DFT results

Q: What does mTASK give for MgHgCdS3 (Imm2)?
A: The electron band mass is 0.26 mₑ.

Q: What does GGA-PBEsol give for AuLiCuPSe4 (I-4) (uniaxial strain ε = +0.5% along [001])?
A: The V/N is 21.8 Å³/atom.

Task: estimate the GGA-PBEsol result for anatase TiO2 (uniaxial strain ε = +1.5% along [110]).
Answer: energy relative to the unstrained structure 1.330 meV per atom and uniaxial normal stress (compression negative) 2.566 GPa

Q: What does GGA-PBEsol give for wurtzite AlSb (-0.75% equibiaxial strain in (0001)) (remark: without LO-TO splitting)?
A: The highest-frequency Γ mode without LO–TO splitting is 322 cm^-1.
In experiments on unstrained AlSb (F-43m), the highest zone-centre phonon is 319 cm⁻¹ (infrared reststrahlen reflectivity).

Q: What does HSE06+D3(BJ) give for Hf2TiS5Se (Cm) (uniaxial strain ε = +1.5% along [100]) (remark: without LO-TO splitting)?
A: The highest-frequency Γ mode without LO–TO splitting is 357 cm^-1.

Task: estimate the TASK result for InGaAl2N4 (P-42m).
Answer: computed electronic band gap 3.05 eV

Task: estimate the LDA result for L12 Fe3Ge.
Answer: V/N 11.1 Å³/atom
As measured, Fe3Ge (P63/mmc) has a volume of 12.21 Å³/atom (diffraction).

Task: estimate the r²SCAN+D3(BJ)-ATM result for Cs2BaMg2S4 (C2/m).
Answer: low-frequency dielectric constant 8.2

Task: estimate the GGA-PBEsol result for Sr2RuH6 (Fm-3m).
Answer: low-frequency dielectric constant 10.6

Task: estimate the HSE result for TaCu2Ga3 (P4/mmm) (remark: doubtful: it includes the strain energy of another functional's geometry).
Answer: formation energy per atom -0.08 eV atom⁻¹

Q: What does MS-PBEl give for SrMgAuAg (R3m)?
A: The V/N is 26.0 Å³/atom.

Task: estimate the HSE06+D3(BJ) result for Sr4AgAs (P2/m).
Answer: Debye temperature from elastic constants 139.5 K